DFT results

HfTi5Sn2O (Cm) | optB88-vdW | computed band gap: 0.00 eV
Cu₄Zr₆ScY (No. 107) | r2SCAN+SOC | volume: 19.9 Å³ per atom
B2PAs (I-42d), +0.8% uniaxial strain along [001] | r²SCAN | hole mass (harmonic mean over directions): 0.254 m_e | energy relative to the unstrained cell: 0.718 meV/atom | uniaxial stress, positive in tension: 2.399 GPa
Cu₃Ni₄Co (No. 10), -1% equibiaxial strain in (001) | r²SCAN | net magnetic moment: 0.48 μB per atom
AgRuF₆ (No. 148), -2.4% axial strain in the [0001] direction | PBEsol0 | net magnetic moment: 0.38 μB per atom
VNbLu₂O₈ (No. 5) | HSE06+BSE (remark: doubtful) | binding energy of the lowest direct exciton: 0.769 eV
TiTaNbMo6 (P312), +1.5% biaxial strain in the (0001) plane, other dimensions held | PBEsol | density of states within about 0.2 eV of the Fermi level: 0.746 states/eV per atom | energy relative to the unstrained cell: 10.44 meV/atom | mean in-plane stress, positive in tension: 7.379 GPa
NaHO (No. 129) | rev-vdW-DF2 | formation energy: -1.40 eV per atom [expt.: NaHO (rhombic, Cmcm): formation enthalpy = -425 kJ/mol, or -1.47 eV/atom (298 K)]
C₇H₁₀N₂O₂ (No. 2), pressure: 6 GPa | DD-r2SCANH | computed smallest direct gap: 7.319 eV
SrCsH₃ (No. 221) | r²SCAN | density: 3.222 g/cm³ | mean distance to the nearest neighbour: 2.635 Å | lattice constant a: 4.866 Å | mean distance from the Sr site to its 6 nearest neighbours: 2.433 Å
CdB₂O₄ (No. 87), -1.2% axial strain in the [001] direction | LDA | volume: 9.4 Å³ per atom
Al₅Cu₃Pt₂ (No. 123), +1.2% axial strain in the [110] direction | EAM (force field) (remark: doubtful: it relaxed to a cell whose proportions differ from the given one's by over 8%) | volume: 14.8 Å³ per atom
InAgSr (No. 189) | PBEsol | elastic constant C33: 70.67 GPa | elastic constant C44: 29.84 GPa | Poisson's ratio (Hill average): 0.282 | longitudinal speed of sound in a polycrystal: 3.403 km/s | transverse speed of sound in a polycrystal: 1.875 km/s | elastic Debye temperature: 209.7 K
ZnPdRuBa₂ (No. 44) | PBEsol | volume: 24.0 Å³ per atom
PbCuSc (No. 186) | PET-OMat-S (machine-learned potential) (remark: without LO-TO splitting) | highest zone-center phonon frequency: 225 cm⁻¹
Heusler AlCu₂Ti | r²SCAN | lattice constant a: 5.983 Å | density: 6.262 g/cm³ | mean distance to the nearest neighbour: 2.591 Å | shortest distance from Ti to its first shell of neighbours: 2.591 Å | longest distance from Ti to its first shell of neighbours: 2.591 Å [expt.: a = 6.024 Å]
InAlPAs (Pmm2), at 1.5 GPa | PBEsol | longest distance from P to its first shell of neighbours: 2.527 Å | change in volume: -2.030 %
NiCo₄Fe₄Re (No. 99) | r²SCAN | density of states within about 0.2 eV of the Fermi level: 0.564 states/eV per atom | spin polarisation near the Fermi level: -39.04 % | largest spin moment on one atom: 3.037 μB
Fe₃MnN₄ (No. 215) | PET-OMat-S (machine-learned potential) | volume: 9.5 Å³ per atom
MnCoAl4O8 (F-43m) | r2SCAN+rVV10 (remark: not the ground state) | net magnetic moment: 0.57 μB per atom
CuSrSF (No. 129) | LDA+SOC | computed band gap: 1.30 eV [expt.: band gap = 3.1 eV]
ZnNi₂RhSc₄ (No. 166) | LDA | density of states within about 0.2 eV of the Fermi level: 0.663 states/eV per atom
GaMnHf₄ (No. 124) | HISS+SOC | computed band gap: 0.00 eV
CaSbO₃ (No. 148) | HSE06 (remark: doubtful: it includes the strain energy of another functional's geometry) | formation energy: -2.05 eV per atom
TiTa₂Ge₃C₆ (No. 156) | HSE06 | density of states within about 0.4 eV of the Fermi level: 0.245 states/eV per atom
PtSn₂VS₈ (No. 164), FM state | TM (remark: doubtful: it includes the strain energy of another functional's geometry) | formation energy: -0.58 eV per atom
Au₃Sr₄Sb (No. 139), +1% equibiaxial strain in (001) | PBEsol | density of states within about 0.2 eV of the Fermi level: 0.552 states/eV per atom | energy relative to the unstrained cell: 1.384 meV/atom | mean in-plane stress, positive in tension: 0.728 GPa
PdCu2Sn4 (R-3m) | PBEsol | computed band gap: 0.00 eV
Zn2AlNO2 (Cmc21) | WC (remark: doubtful: it includes the strain energy of another functional's geometry) | formation energy: -1.52 eV per atom
C₂H₄S₂ (No. 33), shear strain of +1.5% between the [010] and [100] directions | rVV10 (remark: doubtful: the cell may not be fully relaxed) | mean electron effective mass: 2.27 electron masses
HgZnS₂ (No. 11) | r2SCAN+rVV10 | formation energy: -0.51 eV per atom
HfSr₃GeO₇ (No. 107) | PBEsol | volume: 13.4 Å³ per atom